Computed values

BaHfP2O8 [C2/m], +1.5% uniaxial strain along [001], other dimensions held
functional: DFT (PBEsol)
remark: without LO-TO splitting
top zone-centre optical mode: 1167 cm-1

cubic YNbO4 [F-43m]
functional: DFT (r2SCAN)
remark: without LO-TO splitting
top zone-centre optical mode: 957 cm-1
observed: YNbO4 (M fergusonite (monoclinic), C2/c): highest zone-centre phonon 832 cm⁻¹ (Raman-active modes only, Raman spectroscopy)

orthorhombic SiGe2 [Pnnm]
functional: PET-OMat-S (machine-learned potential)
remark: without LO-TO splitting
top zone-centre optical mode: 284 cm-1

tetragonal SrRuP [P4/nmm]
functional: MACE-MPA-0 (machine-learned potential)
remark: without LO-TO splitting
top zone-centre optical mode: 295 cm-1

cubic PdSn2 [Fm-3m], +3% uniaxial strain along [001], other dimensions held
functional: DFT (r2SCAN)
remark: without LO-TO splitting
top zone-centre optical mode: 130 cm-1

TaMo2SiC4 [P3m1]
functional: DFT (PBEsol)
remark: without LO-TO splitting
top zone-centre optical mode: 733 cm-1

ZrNb2ReS8 [P3m1], +1.6% biaxial strain in the (0001) plane
functional: rVV10
remark: without LO-TO splitting
top zone-centre optical mode: 381 cm-1

tetragonal Ti2IrSi2 [P4/mbm]
functional: PET-OMat-S (machine-learned potential)
remark: without LO-TO splitting
top zone-centre optical mode: 466 cm-1

cubic BAs, +1% uniaxial strain along [001]
functional: DFT (PBEsol)
remark: without LO-TO splitting
top zone-centre optical mode: 689 cm-1
observed: unstrained BAs (zinc blende, F-43m): highest zone-centre phonon 697.7 cm⁻¹ (single crystal, Raman spectroscopy)

orthorhombic TiRh5 [Cmmm]
functional: DFT (r2SCAN)
remark: without LO-TO splitting
top zone-centre optical mode: 257 cm-1

CdHg2ZnTeS3 [Amm2], +2.25% shear strain between [010] and [001]
functional: DFT (r2SCAN)
remark: without LO-TO splitting
top zone-centre optical mode: 287 cm-1

ZrAl3-type Pd3In
functional: MACE-MPA-0 (machine-learned potential)
remark: without LO-TO splitting
top zone-centre optical mode: 179 cm-1